Computed values

Q: What does r²SCAN+rVV10 give for ordered Sn0.25Ge0.75Te (R3m)?
A: The total magnetic moment per atom is 0.00 μB/atom.

Task: estimate the PBE result for the Au-Tl-Al compound AuTlAl4 (P4/mmm).
Answer: total magnetic moment per atom 0.00 μB/atom

Q: What does HSE06 give for K4BeAs2 (potassium beryllium arsenide) (R-3m)?
A: The computed band gap Eg is 1.55 eV.

Q: What does Boltzmann equation in PET-MAD, on a structure that the potential relaxed and DFT didn't give for TiGe2O6 (P42/mnm) (temperature: 300, grain: 20)?
A: The κC/(κP + κC) at room temperature (phonon BTE, ML potential) is 4 %, the four-phonon scattering fraction for heat-carrying phonons at room temperature (BTE, MLIP) is 4 %, the MFP below which phonons contribute 50% of κ_lat at room temperature (ML potential, BTE) is 51.4 nm and the κl,avg (grain size 20 nm, 300 K, MLIP-BTE) is 7.43 W/m-K.

Task: estimate the r2SCAN result for Na3LiWO5 (sodium lithium tungsten oxide) (P-1).
Answer: computed minimum direct energy gap 3.95 eV

Task: estimate the r2SCAN result for Li5AgAs2 (lithium silver arsenide) (P-4m2).
Answer: r2SCAN electronic dielectric constant 9.88

Q: What does r²SCAN+D4 give for Ga2Se5 (gallium selenide) (P21)?
A: The formation energy from the elements is -0.46 eV per atom.

Task: estimate the r²SCAN+rVV10 result for RaTe3 (radium telluride) (P-421m).
Answer: total magnetic moment per atom 0.00 μB/atom

Task: estimate the r2SCAN result for LaLuZn2 (Fm-3m).
Answer: formation energy from the elements -0.31 eV per atom

Task: estimate the PBEsol result for Cu3S8 (copper sulfide) (R-3).
Answer: mass density 4.09 g/cm^3 and D(EF) 0.67 per eV per atom

Task: estimate the r²SCAN+rVV10 result for CaIn5N2 (calcium indium nitride) (R-3m).
Answer: volume 19.9 Å^3/atom

Experimentally, HgPo (Fm-3m) has a volume of 30.52 Å³/atom (diffraction).
Q: What does r²SCAN+rVV10 give for HgPo (Fm-3m)?
A: The volume is 29.8 Å^3/atom.